[r2SCAN+rVV10] HgUO4 in Cmmm: theoretical band gap = 1.94 eV
[r2SCAN+rVV10] potassium copper telluride K₂Cu₂Te₅ in Cmcm: density = 5.37 g/cm³, energy above competing phases = 7 meV/atom, cohesive energy = 3.02 eV/atom
[anisotropic Eliashberg theory in PBEsol] NaY₂Po₃ in P3̄m1: superconducting temperature by anisotropic Eliashberg theory = 0.0 K
[r2SCAN with the coupling to phonons] Li₄Be₂GeSi in P6̄m2: Sommerfeld coefficient γ in r2SCAN = 2.04 mJ/(mol K²)
[DFT-HSE06] NaCaScF6 in P3: theoretical band gap = 8.79 eV
[r2SCAN+rVV10] LiRaI3 in Cmcm: formation energy = -1.77 eV per atom
[DFT-r2SCAN] copper magnesium sulfide Cu₃MgS₈ in P2₁: volume = 17.0 Å³ per atom
[DFT-r2SCAN] lithium zirconium nitride Li₅Zr₂N₄ in P3̄m1: magnetic moment = 0.00 μB per atom
[DFT-PBE] Li-Ba-Bi compound Li₂BaBi₂ in I4/mmm, wavelength: 633, thickness: 10: yellowness b* = -12, chroma C* = 14, share of sunlight that a flat surface absorbs = 50 %, share of daylight that a film 10 nm thick passes = 44 %, width of the hyperbolic range of photon energy = 1.03 eV
[DFT-HSE06] 3R-copper indium oxide: volume = 13.7 Å³ per atom; vs observed: volume 13.60 Å³/atom (diffraction)
[DFT-r2SCAN] CsAs₂F₇ in C2: electronic permittivity by r2SCAN = 2.17
[r2SCAN+rVV10] michenerite (BiPdTe): formation energy = -0.36 eV per atom
[r2SCAN+rVV10] Ba2AgO2I2 in I4/mmm: density = 6.07 g/cm³, energy above competing phases = 70 meV/atom, cohesive energy = 4.22 eV/atom, states at Fermi level = 0.13 per eV per atom
[DFT-HSE06] 2H-MoTe2 in P63/mmc: theoretical band gap = 1.07 eV; vs observed: band gap 0.88 eV (2H, 300 K, infrared measurement at ambient conditions)
[DFT-HSE06] magnesium aluminate spinel: formation energy = -3.10 eV per atom; vs observed: formation enthalpy -2300.3 kJ/mol, or -3.4059 eV/atom (spinel, 298 K)
[r2SCAN+rVV10] potassium gold telluride KAuTe₂ in P4/mbm: volume = 32.7 Å³ per atom
[DFT-r2SCAN] SrCd3 in Cmcm: magnetic moment = 0.00 μB per atom
[r2SCAN+rVV10] rubidium hexachlorostannate in Fm3̄m: density = 3.32 g/cm³, energy above competing phases = -162 meV/atom, cohesive energy = 3.28 eV/atom
[DFT-PBE] silver aluminum telluride in Pmc2₁: theoretical least direct gap = 0.66 eV; vs observed: AgAlTe2 (I-42d): band gap 2.27 eV
[DFT-HSE06] CaBePH in P4/nmm: magnetic moment = 0.00 μB per atom
[DFT-r2SCAN] calcium rhodium phosphide CaRh₂P₂ in I4/mmm: highest vibration at Γ, without the longitudinal shift = 405 cm⁻¹, lowest optical vibration = 92 cm⁻¹, frequency of Ca in step with its own copies = 196 cm⁻¹
[vdW-DF3-opt2] bismuth arsenide in R3m: magnetic moment = 0.00 μB per atom
[DFT-r2SCAN] PtAg in P63/mmc: volume = 16.0 Å³ per atom
[Boltzmann equation in r2SCAN] cesium lutetium scandium oxide Cs₄LuSc₃O₈ in P1, temperature: 300: mean lattice thermal conductivity in r2SCAN at 300 K = 0.94 W/(m K), lattice thermal conductivity in its worst direction at 300 K by the Boltzmann equation in r2SCAN = 0.84 W/(m K), ratio of the best direction's lattice thermal conductivity to the worst's at 300 K by the Boltzmann equation in r2SCAN = 1.25, mean width of the phonons, as a share of their frequency, at 300 K by the Boltzmann equation in r2SCAN = 7.3 %, share of the lattice thermal conductivity that is tunnelling between modes at 300 K by the Boltzmann equation in r2SCAN = 50 %
[DFT-HSE06] CsSiI₃ in Pm3̄m: theoretical band gap = 0.00 eV
[DFT-r2SCAN] potassium hexahydridosilicate in P6₃mc: static dielectric constant = 6.3
[an independent-particle absorption spectrum (r2SCAN, shifted to HSE06's gap)] schiavinatoite (NbBO₄): electronic permittivity by independent particles = 4.99, long-wave birefringence by independent particles = 0.075, long-wave refractive index by independent particles = 2.23, birefringence at 589 nm, if that lies below the direct gap = 0.068, refractive index at 589 nm, if that lies below the direct gap = 2.30, spread of the onset of absorption between polarisations = 0.20 eV
[DFT-r2SCAN] tungsten beryllium boride W₂BeB₂ in Immm: width of the hyperbolic range of photon energy = 0.00 eV, chroma C* = 5, lightness L* = 78, redness a* = 0.00, yellowness b* = 5, least plasma energy over polarisations = 5.21 eV
[DD-r2SCANH with spin-orbit coupling] RhOF in Pmn2₁: theoretical band gap = 1.44 eV
[r2SCAN+rVV10] defect chalcopyrite cadmium gallium selenide: theoretical Kane energy of the transition across the least direct gap = 7.80 eV, theoretical height of the onset of absorption above the band gap = 0.06 eV
[r2SCAN+rVV10 with independent particles and HSE06's gap, at long wavelengths] Na₄P₂Se₆ in Cmce: long-wave birefringence by independent particles = 0.139, long-wave refractive index by independent particles = 2.28
[DFT-PBE] diiron phosphide in P6̄2m: magnetic moment = 0.98 μB per atom; vs observed: net moment 0.98 μB/atom (by magnetisation measurements, on a single crystal)